C12H11Cl3CoN6 (P-1): theory against experiment

Volume. Calculations give 11.52 Å³/atom with r2SCAN+rVV10, 11.67 Å³/atom with rVV10 and 11.66 Å³/atom with r2SCAN+D3(BJ). Experiment gives 11.87 Å³/atom (100 K, diffraction).